Calculated properties

With WC, we obtain for RuGa2 (space group Fddd) (at a pressure of 9 GPa) a calculated smallest direct gap of 1.012 eV.
With B1WC, we obtain for ordered Mg0.4Cd0.6Se0.6Te0.4 (space group R3m) a calculated band gap of 1.21 eV.
With BEEF-vdW, we obtain for LiTiPdIn (space group F-43m) a mean electron mass of 1.44 electron masses.
Calculations on SrPdCd (space group P-6m2) with r2SCAN yield a resistivity times mean free path, ρλ (along c) of 22.54 10⁻¹⁶ Ω m².
With HSE03, we obtain for RbSiH2 (space group C2) a calculated smallest direct gap of 2.825 eV.
Calculations on ordered Mn2FeSi1.5Ge1.5 (space group Imm2) with SevenNet-0 (machine-learned potential) yield a transverse speed of sound in a polycrystal of 2.679 km/s and an elastic Debye temperature of 370.9 K.
When NbB2 (P6/mmm) is measured, the band gap is 0 eV (a metal, no gap). Calculations on hexagonal NbB2 with HSE06 yield a calculated band gap of 0.00 eV.
With PET-MAD-S 1.6 (machine-learned potential), we obtain for Mg2CdO3 (space group P-3m1) (ε_biax = -0.8% in the (10-10) plane) a volume of 10.4 Å³ per atom.
Calculations on Cs2PbBr4 (space group C2/m) (ε_biax = +1% in the (010) plane) with PBEsol yield a static permittivity of 11.8.
Calculations on Y2TiNbSi2 (space group P-4m2) with PBEsol yield a spin polarisation near the Fermi level of 16.58 %, a shear modulus (Hill average) of 47.57 GPa, a Young's modulus (Hill average) of 123.5 GPa, an elastic constant C11 of 134.8 GPa, an elastic constant C12 of 100.3 GPa and an elastic constant C13 of 69.14 GPa.
Calculations on W3Si2Ge4 (space group C2) with HISS yield a volume of 14.2 Å³ per atom.
With MACE-MPA-0 (machine-learned potential), we obtain for Ni5AuAg2 (space group Fmm2) an energy of formation of 0.21 eV per atom.